Calculated properties

Zr4CoAg in P4/mcc
functional: DFT-HSE06
computed gap between the highest occupied and lowest unoccupied levels: 0.000 eV

SnS₂ (stannic sulfide) in #122, (1 1 0) facet, thickness t = 8.1 Å
functional: DFT-r2SCAN
computed direct gap E_g,dir: 2.040 eV
experimental value: bulk SnS2 (CdI2 type (C6), P-3m1): smallest direct gap = 2.88 eV (direct transition, optical absorption)

SrPb3Cu2O6 in C2
functional: vdW-DF-cx
remark: doubtful: it includes the strain energy of another functional's geometry
ΔH_mix relative to Sr₂CuO₃ (Immm) and Pb₂CuO₃ (Immm): -9.990 meV/atom

PtBiS in P213
functional: DFT-PBEsol
ν_VRH: 0.351
polycrystalline longitudinal sound velocity: 3.732 km s⁻¹
polycrystalline shear wave velocity: 1.786 km s⁻¹
Debye temperature derived from elastic moduli: 217.7 K

MgTe₂ (magnesium ditelluride) in #58, (0 1 0) facet, thickness t = 10.6 Å
functional: DFT-HSE06
E_vac − E_VBM: 5.16 eV

CuSn₂ in #225, Sn-site Ga (Ga_Sn), site fraction 1/16
functional: DFT-r2SCAN
remark: doubtful
near-Fermi-level density of states (DOS, window half-width ≈ 0.4 eV): 0.438 states/eV per atom

Y₂Pt₄InGe₃ in #21, Ge-site Si (Si_Ge) (8-fold site), site fraction 1/9
functional: DFT-PBEsol
ΔE_sub: -0.20 eV

sillimanite (Al₂SiO₅), Al-site Fe (Fe_Al) (6-fold site), site fraction 1/8
functional: DFT-PBEsol
remark: doubtful
computed maximum gap around the Fermi energy: 1.106 eV
experimental value: undoped Al2SiO5 (Pnma): band gap = 9.1 eV (single crystal, XPS valence edge plus core-level electron energy loss onset)